DFT results

With PBEsol, we obtain for bromine incorporated on the sulfur sublattice (Br_S) (next to 3 Sc) in a sheet of Sc2Ge2S5 (1/20 substitution) a lattice parameter along the a axis of 3.739 Å, a distance between the outermost atomic planes of 12.26 Å, an avg. dopant–NN distance (3 neighbors) of 2.727 Å and a relative variation of the area per atom of 0.549 %.
Calculations on a neutral As vacancy in BaPd2As2 (P2/m) (30-atom cell) with PBEsol yield an average outward relaxation of the first-neighbor shell around the defect of -0.066 Å and a largest host-atom relaxation distance of 0.218 Å.
With r2SCAN, we obtain for the (001) surface of Cr3Se4 (C2/m) (11.2 Å film) (remark: doubtful: it includes the strain energy of another functional's geometry) a surface energy γ of 1.2 J/m^2.
Calculations on a neutral hydrogen interstitial defect (H_i) in Al2NiCo (P4/mmm) (32 atoms/cell) with PBE yield a density of states N(E) averaged over approximately E_F ± 0.4 eV of 0.477 states/eV per atom, a spin polarisation of the electronic states near the Fermi level of 4.36 % and a max. atomic spin moment m_s of 0.584 μ_B.
With MS2, we obtain for the (10-10) surface of Hf2TiCN2 (P-3m1) (11.0 Å film) (remark: doubtful: it includes the strain energy of another functional's geometry) a surface energy γ of 3.0 J/m^2.
With PBE, we obtain for the (100) surface of Pb6S3SeTe2 (C2/m) (6.6-Å-thick slab) a surface energy γ of 0.4 J/m^2.
Calculations on Ir3RuO8 (Cmmm) with MACE-MPA-0 (machine-learned potential) yield an E_form of -1.0 eV atom⁻¹.
Calculations on the (11-20) surface of NiPt (P-6m2) (8.2 Å film) with PBE yield a surface energy γ of 1.9 J/m^2.
Calculations on TiHfSi4 (P-1) with r2SCAN yield a density of states N(E) averaged over approximately E_F ± 0.4 eV of 0.242 states/eV per atom.
With r²SCAN+rVV10, we obtain for a 2D slab of rucklidgeite (Bi2PbTe4) (1L) an energy of cleavage of 0.3 J/m^2.
Calculations on Al2GaP3 (Imm2) with PET-OMAD-S (machine-learned potential) yield an atomic volume of 20 Å3/atom.
With PBEsol, we obtain for AlGa4P5 (Imm2) (remark: doubtful: it includes the strain energy of another functional's geometry) an E_form of -0.4 eV atom⁻¹.
Calculations on neutral antisite magnesium on the aluminum sublattice (Mg_Al) in T2-Al2MgC2 (P-3m1) (30 atoms/cell) with PBEsol yield an average outward relaxation of the first-neighbor shell around the defect of 0.102 Å and a largest host-atom relaxation distance of 0.109 Å.
Calculations on Mg2SiGeO6 (R3) with revPBE+D3 yield a directionally averaged hole effective mass (harmonic mean) of 2.222 m_e.
Calculations on the (001) surface of InAu3 (Pmmn) (10.2-Å-thick slab) with PBE yield a density of states N(E) averaged over approximately E_F ± 0.2 eV of 0.354 states/eV per atom.
With PET-OMat-S (machine-learned potential), we obtain for HfTiV2O8 (Pm) an incompressibility of 78 GPa.
Calculations on C substituting for N (next to 3 Hf and 3 Zr) in HfZr3N4 (P-6m2) (1 in 16) with PBE (remark: doubtful) yield a substitution energy E_sub of 1.8 eV.
With LDA, we obtain for a 2D slab of aluminum trichloride (AlCl3) (biaxially strained in-plane by +1%) a theoretical widest gap in the density of states around E_F of 5.554 eV and a theoretical HOMO-LUMO energy gap ΔE_HL of 5.554 eV.
With PBE, we obtain for the (110) surface of Heusler ScCu2In (Fm-3m) (8.9 Å film) (remark: doubtful: it includes the strain energy of another functional's geometry) a surface energy γ of 1.3 J/m^2.
With PBE+D3(BJ), we obtain for ZrHf2Se6 (C2/m) a lattice parameter along the a axis of 13.74 Å, a length of lattice vector b of 3.726 Å, a length of lattice vector c of 8.844 Å, a crystallographic density D_x of 7.013 g/cc, a ⟨d_NN⟩ of 2.667 Å and a conventional unit cell angle β of 105.3 °.
Calculations on a neutral bismuth-site vacancy (V_Bi) (site 2 of 3) in α-Bi2SeO5 (32-atom cell, μ_i = μ_i(pure element)) with PBEsol+D3 (remark: doubtful: it includes the strain energy of another functional's geometry) yield a formation energy E_f of 6.0 eV.
With PBEsol, we obtain for Au2As2P (C2/m) an E_form of 0.0 eV atom⁻¹.
Measurements on bulk ZrO2 (monoclinic, P21/c) find a band gap of 5.83 eV (direct). Calculations on the (010) surface of monoclinic zirconium oxide (7.8-Å-thick slab) with LDA yield a theoretical E_gap of 2.2 eV.
Calculations on NiCo2V3Si3 (P3m1) with r²SCAN+rVV10 yield a density of states N(E) averaged over approximately E_F ± 0.4 eV of 0.404 states/eV per atom, a spin polarisation of the electronic states near the Fermi level of 45.58 % and a max. atomic spin moment m_s of 0.829 μ_B.
With HSE06@PBE, we obtain for the (010) surface of LiSbSe2 (Cm) (5.6 Å film) an electron affinity χ of 4.2 eV.
Calculations on Si3GeC4 (Pm-3m) with PBE (remark: doubtful) yield a density of states N(E) averaged over approximately E_F ± 0.4 eV of 0.214 states/eV per atom.
Calculations on a 2D slab of Ga6Se3Te2S with PBEsol (remark: doubtful) yield an ionisation energy of 5.8 eV.
Calculations on bromine incorporated on the sulfur sublattice (Br_S) (4-fold site) in Chevrel-phase lanthanum molybdenum sulfide (1/16 substitution) with r2SCAN yield a lattice parameter along the a axis of 9.314 Å, a length of lattice vector c of 11.52 Å, an avg. dopant–NN distance (4 neighbors) of 2.696 Å and a per-atom volume change ΔV/V_0 of 1.887 %.
Calculations on indium incorporated on the cadmium sublattice (In_Cd) in H2CdO2 (Cm) (1/6 substitution) with PBEsol yield a lattice parameter along the a axis of 6.584 Å, a length of lattice vector b of 10.08 Å, a length of lattice vector c of 3.458 Å, an avg. dopant–NN distance (6 neighbors) of 2.219 Å and a per-atom volume change ΔV/V_0 of 1.227 %.
Calculations on Hf substituting for Ba in BaCuZnAs2 (I-4m2) (1 in 5) with optB88-vdW yield a density of states N(E) averaged over approximately E_F ± 0.4 eV of 0.300 states/eV per atom.
Calculations on Nb2Se3 (P21/m) with PBEsol yield a density of states N(E) averaged over approximately E_F ± 0.2 eV of 0.489 states/eV per atom.
Experimentally, FeCr2S4 (Fd-3m) has an ordered moment of 4.2 μB (powder, for Fe, neutron diffraction). Calculations on iron chromium sulfide (FeCr2S4) (I4_1/amd) with r2SCAN yield a density of states N(E) averaged over approximately E_F ± 0.4 eV of 0.356 states/eV per atom, a spin polarisation of the electronic states near the Fermi level of 96.07 % and a max. atomic spin moment m_s of 3.070 μ_B.